DFT results

Crystal, Space group, Case, Theory, Remark, Result, observed
ErPO4, I41/amd, -, DFT (r2SCAN), the highest of several in any direction, longitudinal optical phonon frequency at the Γ point 1191 cm^-1, -
RbCaF₃, #221, -, AM05, -, shear modulus of a randomly oriented polycrystal 27.0 GPa; orientation-averaged Young's modulus 68.1 GPa; polycrystalline Poisson's ratio ν 0.264; single-crystal elastic constant C11 103 GPa; single-crystal elastic constant C12 20.6 GPa; single-crystal elastic constant C13 20.6 GPa, "shear modulus 27.28 GPa (cubic perovskite, 298 K, Hill average of measured single-crystal elastic constants, ultrasonic pulse), Poisson's ratio 0.27 (cubic perovskite, 298 K, Hill average of measured single-crystal elastic constants, ultrasonic pulse)"
kyawthuite (BiSbO₄), #15, on the r2SCAN+D4 structure, DFT (r2SCAN), "of the electrons alone, at long wavelengths", refractive index (RI) 2.23; birefringence δ 0.106, -
Pb₄V₂O₄(Se₂O₅)(SeO₃)₄, #43, -, rVV10, -, atomic volume 15.3 Å3/atom, "volume 15.07 Å³/atom (296 K, diffraction)"
zinc-blende AlP, F-43m, -, LAK, -, atomic volume 20.8 Å3/atom, -
magnetite (Fe3O4), Fd-3m, -, PBE+U, -, μ_spin(Fe) 3.87 μB, "ordered moment 3.82 μB (for Fe, A site, polarized neutron diffraction)"
Sc₂Al, #194, -, optB88-vdW, -, μ_spin(Sc) 0.00 μB, -
LiCrGe₂O₆, #14, -, DFT (PBE), -, atomic volume 11.2 Å3/atom, "volume 10.79 Å³/atom (295 K, diffraction)"
honeycomb Li₂IrO₃, -, -, vdW-DF2, -, single-crystal elastic constant C33 173 GPa; single-crystal elastic constant C44 32.6 GPa; single-crystal elastic constant C66 57.9 GPa, -
Ca₂MgSi₂O₇, #113, -, rev-vdW-DF2, -, bulk modulus B0 92 GPa, "bulk modulus 93.5 GPa (powder, synchrotron X-ray diffraction)"
Rb₂Cu₂TiS₄, #132, -, DFT (PBE), -, lattice parameter along the a axis 5.640 Å; c-axis lattice parameter 13.439 Å, "a = 5.605, c = 13.154 Å (153 K, X-ray diffraction)"
YGa₂, #191, -, "PET-OMATPES (a learned potential that was trained on r2SCAN), at its own relaxed structure and not DFT's", -, formation energy -0.78 eV per atom, "formation enthalpy -204.3 kJ/mol, or -0.7058 eV/atom (powder, high-temperature direct synthesis calorimetry)"
NaCl-type CsF, -, -, "r2SCAN, at 300 K with vibrations", -, atomic volume 28.0 Å3/atom, volume 27.11 Å³/atom (diffraction)
PdPb2, I4/mcm, -, SCAN, -, atomic volume 23.3 Å3/atom, volume 22.95 Å³/atom (diffraction)
NiTa₂O₆, #136, -, BLYP, -, calculated smallest valence-to-conduction band separation at the same k-point 1.52 eV, -
UAl3, Pm-3m, -, revTPSS, -, formation energy -0.12 eV per atom, "formation enthalpy -27.3 kcal/mol, or -0.296 eV/atom (298 K)"
Cd2Re2O7, Fd-3m, -, hybrid DFT (HSE06), -, total magnetic moment per atom 0.36 μB/atom, -
bismuthinite (Bi₂S₃), #62, on the r2SCAN+rVV10 structure, G₀W₀@r2SCAN, -, calculated smallest valence-to-conduction band separation at the same k-point 2.06 eV, Bi2S3 (Pnma): smallest direct gap 1.7 eV (electrodeposited film)
γ-Si₃N₄, #227, -, revPBE+D3, -, longitudinal sound velocity 12.7 km/s; transverse sound velocity vt 8.02 km/s; TD 1290 K, "longitudinal speed of sound 12.55 km/s (cubic spinel (gamma), ceramic, Brillouin scattering), transverse speed of sound 7.84 km/s (cubic spinel (gamma), ceramic, Brillouin scattering); Si3N4 (phase not stated): Debye temperature 1150 K"
Na2MnGe2Se6, I4/mcm, -, DFT (PBEsol), -, atomic volume 25.3 Å3/atom, "volume 26.19 Å³/atom (153 K, diffraction)"
Ag₃PO₄, #218, -, r2SCAN0, -, formation energy -1.30 eV per atom, "formation enthalpy -1005 kJ/mol, or -1.302 eV/atom (298 K)"
rock-salt UO, -, -, DFT (r2SCAN), -, atomic volume 14.4 Å3/atom, volume 14.89 Å³/atom (diffraction)
monoclinic GaTe, #12, on the r2SCAN+rVV10 structure, r2SCAN0, -, calculated energy gap 2.49 eV, "band gap 1.8 eV (layered, 0 K)"
C54-TiSi₂, -, -, HSEsol, -, formation energy -0.64 eV per atom, formation enthalpy -42.9 kcal/mol (298 K)
D022 TiAl₃, -, -, vdW-DF2, -, formation energy -0.39 eV per atom, "formation enthalpy -34 kcal/mol, or -0.369 eV/atom"
Bi2Hg3S2Cl8, C2/m, -, DFT (PBEsol), -, atomic volume 26.4 Å3/atom, "volume 26.40 Å³/atom (293 K, diffraction)"
skutterudite IrAs₃, -, -, HSEsol, -, bulk modulus B0 161 GPa, bulk modulus 150 GPa (skutterudite)
Ca₃Al₂Si₃O₁₂, #230, -, PBE+D3, "of the electrons alone, at long wavelengths", refractive index (RI) 1.80; birefringence δ 0.000, "refractive index 1.74 (grossular garnet, at 589 nm, natural mineral)"
rock-salt SrS, #225, -, optB86b-vdW, -, TO phonon wavenumber at the Brillouin zone centre 188 cm^-1, zone-centre TO phonon 185 cm⁻¹
pyrochlore La₂Hf₂O₇, #227, -, BLYP, -, formation energy -3.70 eV per atom, -
Ti₅Ge₃, #193, -, revPBE, -, formation energy -0.68 eV per atom, "formation enthalpy -558 kJ/mol, or -0.723 eV per atom (give or take 0.052, by the third law with an estimated entropy, at 298 K, by Knudsen effusion mass spectrometry)"
Rb3Ti3O(PO4)3(P2O7), Pca21, -, optB86b-vdW, -, formation energy -2.66 eV per atom, -